hexagonal SiO₂ (space group P6₂22, hexagonal)
functional: SevenNet-l3i5 (machine-learned potential)
cell volume per atom: 14.0 A^3/atom
measured: volume = 13.23 Å³/atom (diffraction)

tetragonal V₃TiLi₄O₁₀ (space group P4̄m2, tetragonal)
functional: PBE+U
total magnetic moment per atom: 0.17 μ_B/atom

trigonal In₃P₂As (space group P3m1, trigonal)
functional: PET-OMat-S+D3(BJ) (machine-learned potential)
cell volume per atom: 26.5 A^3/atom

monoclinic VNbO₅ (space group Cm, monoclinic), (001)-plane biaxial strain: -3.6%, cell clamped out of plane
functional: DFT-PBEsol
electron band mass: 1.38 m₀